Computed values

Fe1 La2 O6 Ti1 (space group #148), +2% biaxial strain in the (0001) plane by DFT (PBEsol) => V/N 12 Å^3/atom
Zn5SSe3Te (space group Imm2), +1.5% biaxial strain in the (001) plane by Stillinger-Weber (force field) => V/N 24 Å^3/atom
Al2 Li1 Na1 Se4 (space group #123) by DFT (PBE) => V/N 20 Å^3/atom
B3 Ga1 P4 (space group #38), Ima2 order by DFT (PBEsol) => V/N 14 Å^3/atom
Mg1 O2 Zn1 (space group #156), +1.6% biaxial strain in the (0001) plane by PBE+D3(BJ) => V/N 12 Å^3/atom
Co1 Fe6 Mn1 (space group #25) by MEAM (force field) => V/N 12 Å^3/atom
K2IBr (space group P4/mmm) by SevenNet-0 (machine-learned potential) => V/N 37 Å^3/atom
Ga2Al2PAs3 (space group Cm) by GFN1-xTB (tight binding) => V/N 22 Å^3/atom
S1 Se1 Sn1 (space group #156) by PBE+D3(BJ) => V/N 24 Å^3/atom
LaAlO3 (space group R3) by DFT (PBEsol) => V/N 12 Å^3/atom [lab value: LaAlO3 (Pm-3m): volume 11.11 Å³/atom (diffraction)]
Co1 Cu1 Fe2 (space group #10), +3.6% biaxial strain in the (001) plane by EAM (force field) => V/N 12 Å^3/atom
CsCl-type YZn by DFT (LDA) => V/N 21 Å^3/atom [lab value: volume 22.56 Å³/atom (diffraction)]
Au1 In1 O1 (space group #123) by SevenNet-l3i5 (machine-learned potential) (remark: doubtful: it relaxed to a cell whose proportions differ from the given one's by over 8%) => V/N 17 Å^3/atom
As1 Ca2 H3 O6 (space group #189) by r2SCAN+D3(BJ)-ATM => V/N 11 Å^3/atom
layered perovskite Sr2MoO4 (space group #139), at 2 GPa by DFT (LDA) => V/N 13 Å^3/atom
Hg1 Se2 Zn1 (space group #156) by Stillinger-Weber (force field) => V/N 25 Å^3/atom